| Formula | Space group | Case | Functional | Remark | Calculated bandgap energy [eV] | observed |
|---|---|---|---|---|---|---|
| TiWN2 | P3m1, No. 156 | - | HSE | - | 0.00 | - |
| Ir2In3 | - | (0001) thin film, about 11 Å thick | HISS | - | 0.00 | - |
| CaCuBi | P63mc, No. 186 | (10-10) surface plane, 4.0 Å film | r²SCAN | - | 0.45 | - |
| LaCuO3 | Pbcm, No. 57 | (010) surface plane, 6.3 Å film | HSE | - | 2.12 | - |
| BaIr2B2 | I4/mmm | (101) surface, 11.1 Å film | HSEsol | - | 0.00 | - |
| NiCu3Al6 | P3m1, No. 156 | (11-20) surface plane, 4.1 Å film | GGA-PBEsol | - | 0.00 | - |
| La2FeSnO6 | R-3, No. 148 | (11-20) surface plane, 11.6 Å film | HSEsol | not the ground state | 2.85 | - |
| Ba2ThCu2S5 | C2/m, No. 12 | - | GGA-PBEsol | - | 0.71 | band gap = 1.86 eV (single crystal, single-crystal optical measurement) |